Ir3Ti2Ca (space group P4/mmm)
functional: r2SCAN
nearest-neighbour bond length d(Ti–Ir): 2.57 Å
nearest-neighbour Ca–Ca distance: 3.06 Å

CsCaCrCl6 (space group P312)
functional: r2SCAN+U+rVV10
average Bader volume per Cs atom: 38.7 Å3
average Bader volume per Ca atom: 13.1 Å3
average Bader volume per Cr atom: 9.2 Å3
average Bader volume per Cl atom: 32.7 Å3

NaNiC2O6 (space group R-3)
functional: r2SCAN+U
C_abs/V of a small sphere in water (400–700 nm): 7.2 μm²/μm³
C_abs/V of a small sphere in water (700–1350 nm): 10 μm²/μm³

Al2SrTe4 (space group Cccm)
functional: r2SCAN+rVV10
Pugh's ductility index (B/G): 1.60
longitudinal sound velocity vL: 3.35 km s⁻¹
transverse sound velocity: 1.95 km s⁻¹
average sound velocity: 2.17 km s⁻¹
θD: 201 K
theoretical minimum κL: 0.39 W/mK

Mn3HgO7 (space group R-3)
functional: r2SCAN+U
volume: 12.2 Å³ per atom

RhNi7 (space group Fm-3m)
functional: r2SCAN
net magnetization: 0.78 μB/atom

Ag4Sr2SbAs3 (space group P-4m2)
functional: r2SCAN
bulk modulus: 64 GPa

barium germanate (BaGeO3) (space group P-1)
functional: r2SCAN with spin–orbit coupling
SOC-induced valence-band spin splitting: 0.00 meV
spin-splitting coefficient αVB: 0.00 eV Å
conduction-band spin splitting: 0.00 meV
spin-splitting parameter α of the conduction band: 0.00 eV Å

MoAlB MAB phase (space group Cmcm)
functional: r2SCAN
E_form: -0.48 eV atom⁻¹
experiment: formation enthalpy -132 kJ/mol (layered orthorhombic MoAlB, ceramic, 298 K, thermal analysis and calorimetry with literature data for MoB and Al)

CoScO3 (space group Pnma)
functional: r2SCAN+U
Vzz(Co): -1.25 ×10²¹ V/m²
cobalt electric field gradient (EFG) asymmetry parameter: 0.89
magnitude of CQ(Co): 12.6 MHz
position of the highest-frequency peak in the cobalt NQR spectrum: 2.48 MHz
Vzz(Sc): -4.36 ×10²¹ V/m²
scandium electric field gradient (EFG) asymmetry parameter: 0.60

Na5GeP3 (space group P21/c)
functional: r2SCAN
elastic tensor component C44: 19.0 GPa
elastic tensor component C55: 18.9 GPa
elastic tensor component C66: 23.9 GPa
elastic tensor component C15: 2.2 GPa
elastic tensor component C25: -1.2 GPa
elastic tensor component C35: -7.2 GPa

Ga5PtRh4 (space group P4/mmm)
functional: r2SCAN
nearest-neighbour bond length d(Rh–Ga): 2.59 Å
nearest-neighbour bond length d(Pt–Ga): 2.72 Å